crystal & symmetry & case & experiment & method & remark & result \\
\hline
Sc2S2Te & Immm & - & - & HSE06 hybrid DFT & - & formation enthalpy -1.92 eV atom⁻¹ \\
CuIrMg4 & I422 & Ag_Mg, 1-in-32 replacement & - & r2SCAN meta-GGA & - & substitutional energy 0.61 eV \\
(110) Ga2Ni4Y2Sr surface & C2/m & 7.6 Å thick film & - & HSE06 hybrid DFT & doubtful: it includes the strain energy of another functional's geometry & specific surface energy 1.39 J m⁻² \\
Ga3InNAs3 & Pm & V_As^0 (next to 2 Ga and 2 In), 32-atom supercell & - & HSE06 hybrid DFT & - & near-Fermi-level density of states (DOS, window half-width ≈ 0.4 eV) 0.098 states/eV per atom \\
Zr5Al3 & I4/mcm & (101) surface, 9.6 Å film & - & r2SCAN meta-GGA & - & nearest-neighbor distance averaged over all atoms 2.838 Å; film thickness t from the outermost nuclear positions 8.224 Å; separation of the closest pair of atoms 2.711 Å \\
In4MnMgSe8 & R3m & Bi_Se (next to 3 In and 1 Mg), 1-in-16 replacement & - & HSE12s & not the ground state & total spin moment ms of the cell 9.266 μB; maximum local spin moment 4.675 μB \\
(100) CuCaP2 surface & Cmcm & 10.2 Å thick film & - & DFT-LDA & - & calculated E_gap 0.00 eV \\
ThAsS & P4/nmm & neutral S vacancy, 24-atom cell, from the pure elements & - & PET-MAD-S 1.6 (machine-learned potential) & - & E_f 5.92 eV \\
IrFe4Ru4 & I4/mmm & - & - & r2SCAN meta-GGA & doubtful & mean atomic volume 13.1 Å³/atom \\
CuPd8 & I4/mmm & - & - & PET-OMat-S (machine-learned potential) & - & mean atomic volume 15.0 Å³/atom \\
famatinite-type Cu3SbSe4 & - & Ta_Sb, 1-in-4 replacement & - & r2SCAN meta-GGA & - & lattice constant a 5.650 Å; lattice constant c 11.24 Å; doped-site bond distance d_avg, averaged over the 4 nearest neighbours 2.437 Å; change in cell volume per atom -0.961 % \\
Ta2Te2Se & Pm & - & - & GGA-PBEsol & doubtful: the cell's symmetry or starting geometry may have kept it from a lower structure & mixing energy relative to Ta2Se3 and Ta2Te3 in the P21/m structure 23.81 meV atom⁻¹ \\
Y2ScAs2 & P4/mbm & P substituting for As, 1 in 12 & - & r2SCAN meta-GGA & - & lattice constant a 7.536 Å; lattice constant c 3.981 Å; doped-site bond distance d_avg, averaged over the 9 nearest neighbours 2.968 Å; change in cell volume per atom -0.564 % \\
(110) SnTiS4 surface & Imma & 10.0 Å thick film & - & r2SCAN meta-GGA & - & calculated E_gap 1.15 eV \\
Ta2W & I4/mmm & (001) surface, 9.8 Å film & - & GGA-PBEsol & - & near-Fermi-level density of states (DOS, window half-width ≈ 0.2 eV) 0.828 states/eV per atom \\
akimotoite (MgSiO3) & - & Cd_Si, 1-in-8 replacement & - & r2SCAN meta-GGA & - & substitutional energy 9.56 eV \\
Hf2Co4Ga3 & C2/m & (110) surface, 11.1 Å film & - & WC & doubtful: it includes the strain energy of another functional's geometry & specific surface energy 2.37 J m⁻² \\
RbCsH2BrCl3 & C2 & - & - & HSE06 hybrid DFT & - & isotropic shear modulus μ (Hill approximation) 4.42 GPa; VRH Young's modulus 11.61 GPa; mixing energy relative to CsRbH2Cl4 and CsRbH2Br4 in the I422 structure -2.965 meV atom⁻¹; ν (Hill average) 0.313; polycrystalline longitudinal sound velocity 2.435 km/s; polycrystalline shear wave velocity 1.270 km/s \\
Ag3KRb2Sb2 & R-3m & Na_K, 1-in-4 replacement & - & N12 & - & substitutional energy 0.65 eV \\
(110) Ag3Au surface & Cmcm & 9.9 Å thick film & - & r2SCAN meta-GGA & - & nearest-neighbor distance averaged over all atoms 2.821 Å; film thickness t from the outermost nuclear positions 9.000 Å; separation of the closest pair of atoms 2.780 Å \\
Sn2GeSi11 & Cm & neutral Si vacancy (site 11 of 11), 42-atom cell, from the pure elements & - & r2SCAN meta-GGA & doubtful: it includes the strain energy of another functional's geometry & E_f 3.54 eV \\
Ti2Te & I4/mmm & H_i^0, 27-site supercell, μ_Ti at the Ti-rich limit & - & r2SCAN meta-GGA & - & E_f -0.27 eV \\
tetradymite Bi2Te2S & - & Mg_Bi, 1-in-14 replacement & undoped Bi2Te2S (R-3m): band gap = 0.22 eV (polycrystal, from the Seebeck coefficient against temperature) & HLE17 & - & calculated largest energy gap near the Fermi level 0.937 eV; calculated ε(lowest unoccupied) − ε(highest occupied) 0.000 eV \\
NaH3PNO3 & P63 & Ca substituting for Na, 1 in 6 & - & HSE06 hybrid DFT & - & calculated largest energy gap near the Fermi level 6.590 eV; calculated ε(lowest unoccupied) − ε(highest occupied) 0.000 eV \\
2H-SiC & P63mc & O_C, 1-in-18 replacement & undoped SiC (2H, P63mc): band gap = 3.2 eV & HLE16 & - & calculated largest energy gap near the Fermi level 1.345 eV; calculated ε(lowest unoccupied) − ε(highest occupied) 0.924 eV \\
Zr4GeC2As & P-6m2 & (11-20) surface, 5.0 Å film & - & HSE03 & - & calculated E_gap 0.00 eV \\
Sn2Pt4YCa & P-6m2 & V_Pt^0 (next to 1 Ca, 4 Pt, 3 Sn and 3 Y), supercell size: 32 atoms, reference: pure elements & - & r2SCAN meta-GGA & - & E_f 1.50 eV \\
(010) YC surface & C2/m & 8.7 Å thick film & - & vdW-DF-cx & - & vacuum work function 2.59 eV \\
Na3Ba3AsSb2 & P-62m & - & - & GGA-PBEsol & - & mean atomic volume 32.8 Å³/atom \\
CaPtGe & P21/c & (001) surface, 3.5 Å film & - & HISS & - & near-Fermi-level density of states (DOS, window half-width ≈ 0.2 eV) 0.237 states/eV per atom \\
(100) GaAuMg2Se4 surface & I-42m & 14.8 Å thick film & - & PET-OMat-S (machine-learned potential) & - & specific surface energy 0.45 J m⁻² \\
(110) Al2InTi3 surface & P4/mmm & 4.0 Å thick film & - & r2SCAN meta-GGA & - & near-Fermi-level density of states (DOS, window half-width ≈ 0.2 eV) 2.001 states/eV per atom \\